Within PET-OMAD-S (machine-learned potential), tetragonal lithia (space group P42/mnm, No. 136) (+3% biaxial strain in the (001) plane) is found to have a mean atomic volume of 9.8 Å³/atom. Measurements on unstrained Li2O (Fm-3m) find a volume of 8.23 Å³/atom (diffraction). Within PBEsol, tetragonal CdIn3Ga8 (space group P-4m2, No. 115) is found to have a mean atomic volume of 20.5 Å³/atom. trigonal HfSn4S6Se4 (space group P3m1, No. 156) (-0.75% biaxial strain in the (0001) plane) was studied in r2SCAN+D3(BJ), where its mean atomic volume equals 23.8 Å³/atom. Within r2SCAN, Zn3CdO2S2 (space group C2) (+1% biaxial strain in the (001) plane) is found to have a mean atomic volume of 16.5 Å³/atom. Within EAM (force field), D022 TaNi3 (-1.2% biaxial strain in the (100) plane) is found to have a mean atomic volume of 11.7 Å³/atom. As measured, unstrained TaNi3 (I4/mmm) has a volume of 12.26 Å³/atom (diffraction). trigonal Sc5FeS6 (space group P-31m, No. 162) was studied in PBEsol (remark: not the ground state), where its mean atomic volume equals 16.7 Å³/atom. Within r2SCAN+SOC, Mo3Rh2Pt (space group P4/mmm) is found to have a mean atomic volume of 14.7 Å³/atom. MoP (space group P-6m2) (+2% biaxial strain in the (11-20) plane) was studied in HSE06, where its mean atomic volume equals 14.5 Å³/atom. Experiment gives unstrained MoP (P-6m2) a volume of 14.35 Å³/atom (diffraction).